Simulation summary

BiGa2S4 [P4/nnc] was studied in r²SCANh, where its calculated lowest direct bandgap equals 3.53 eV, its calculated band gap with SOC equals 2.51 eV, its crystallographic density D_x equals 4.55 g/cm³ and its formation energy ΔE_cp relative to the most competing phases equals -33 meV/atom.
Ba6BiP3 [P21/m] was studied in HSE, where its calculated lowest direct bandgap equals 0.97 eV.
HfZr3O8 [P1] was studied in HSE, where its calculated lowest direct bandgap equals 5.74 eV.
InGaTe3 [Cc] was studied in HSE, where its calculated lowest direct bandgap equals 1.44 eV, its crystallographic density D_x equals 5.43 g/cm³ and its formation energy ΔE_cp relative to the most competing phases equals 3 meV/atom.
B3 BeS was studied in HSE, where its calculated lowest direct bandgap equals 6.78 eV.
Within r²SCAN, LiCoMnO4 [P4122] is found to have a calculated lowest direct bandgap of 1.65 eV.
Within HSE, AlV3O9 [C2/c] is found to have a calculated lowest direct bandgap of 3.90 eV.
Hg3BeSe4 [I-42m] was studied in HSE, where its calculated lowest direct bandgap equals 0.80 eV.
Al5As3Se2S [Pmm2] was studied in HSE, where its calculated lowest direct bandgap equals 2.53 eV, its calculated band gap with SOC equals 2.50 eV, its crystallographic density D_x equals 3.48 g/cm³ and its formation energy ΔE_cp relative to the most competing phases equals 16 meV/atom.
Measurements on CaZn2N2 (P-3m1) find a band gap of 1.9 eV (crystalline CaZn2N2, powder, 300 K, optical absorption). Within HSE, CaZn2N2 [P-3m1] is found to have a calculated lowest direct bandgap of 1.94 eV.
Within HSE, InAsTe3 [P21/m] is found to have a calculated lowest direct bandgap of 0.48 eV and a calculated band gap with SOC of 0.14 eV.
Cd2ZnTe2Se [Cmc21] was studied in HSE, where its calculated lowest direct bandgap equals 1.75 eV.
In the lab, AgGaS2 (I-42d) shows a band gap of 2.62 eV (298 K) and a band gap of 2.73 eV. tetragonal AgGaS2 was studied in HSE, where its calculated lowest direct bandgap equals 2.29 eV and its calculated band gap with SOC equals 2.28 eV.
scheelite HfGeO4 was studied in HSE, where its calculated lowest direct bandgap equals 6.40 eV, its calculated band gap with SOC equals 6.22 eV, its crystallographic density D_x equals 8.46 g/cm³ and its formation energy ΔE_cp relative to the most competing phases equals -17 meV/atom.
Within r²SCAN+rVV10, ordered Mg0.25Hg0.25Zn0.5Te [I-42m] is found to have a calculated lowest direct bandgap of 1.46 eV.
In2Ga4O9 [C2/m] was studied in HSE, where its calculated lowest direct bandgap equals 3.62 eV and its calculated band gap with SOC equals 3.62 eV.
YInTe2 [R-3m] was studied in HSE, where its calculated lowest direct bandgap equals 1.37 eV.
Within HSE, Ho3ScO6 [R-3] (remark: 4f levels left out) is found to have a calculated lowest direct bandgap of 6.09 eV and a calculated band gap with SOC of 6.06 eV.
Within HSE, Pb3(BO3)2 [P-1] is found to have a calculated lowest direct bandgap of 3.21 eV and a calculated band gap with SOC of 3.05 eV.
CaLaCrVO6 [Pc] was studied in HSE, where its calculated lowest direct bandgap equals 2.81 eV.
Within HSE, Bi6WO12 [R-3] is found to have a calculated lowest direct bandgap of 3.76 eV, a crystallographic density D_x of 9.06 g/cm³ and a formation energy ΔE_cp relative to the most competing phases of 13 meV/atom.
Within r²SCANh, BaTiNb4O13 [Cmcm] is found to have a calculated lowest direct bandgap of 3.62 eV, a calculated band gap with SOC of 3.46 eV, a crystallographic density D_x of 5.04 g/cm³ and a formation energy ΔE_cp relative to the most competing phases of 18 meV/atom.
Within HSE, Mg2NF [I41/amd] is found to have a calculated lowest direct bandgap of 3.55 eV.
RbAlS3 [Cc] was studied in HSE, where its calculated lowest direct bandgap equals 3.65 eV.
Within HSE06+D3, CuIn2PSe2 [I-4m2] is found to have a calculated lowest direct bandgap of 0.96 eV, a calculated band gap with SOC of 0.90 eV, a crystallographic density D_x of 5.54 g/cm³ and a formation energy ΔE_cp relative to the most competing phases of 3 meV/atom.
Within HSE, Pr4O4(PO4)Cl [Pmn21] (remark: 4f levels left out) is found to have a calculated lowest direct bandgap of 6.17 eV.
RbLuMgS3 [Cmcm] was studied in HSE, where its calculated lowest direct bandgap equals 4.09 eV.
Within HSE, Bi2TeS2 [R3m] is found to have a calculated lowest direct bandgap of 1.15 eV.
Within HSE06+D3, InAsSe3 [Cmc21] is found to have a calculated lowest direct bandgap of 1.67 eV, a crystallographic density D_x of 6.08 g/cm³ and a formation energy ΔE_cp relative to the most competing phases of -12 meV/atom.
Sm2(CN2)3 [C2/m] was studied in HSE (remark: 4f levels left out), where its calculated lowest direct bandgap equals 3.73 eV and its calculated band gap with SOC equals 3.59 eV.
Measurements on Y2O2S (P-3m1) find a band gap of 4.8 eV and a density of 4.9 g/cm³ (Tb-activated phosphor). hexagonal Y2O2S [P-3m1] was studied in HSE, where its calculated lowest direct bandgap equals 4.38 eV, its calculated band gap with SOC equals 4.08 eV, its crystallographic density D_x equals 4.92 g/cm³ and its formation energy ΔE_cp relative to the most competing phases equals -96 meV/atom.
Within HSE06+D3, AlSe [P63/mmc] is found to have a calculated lowest direct bandgap of 3.05 eV, a crystallographic density D_x of 3.68 g/cm³ and a formation energy ΔE_cp relative to the most competing phases of 40 meV/atom.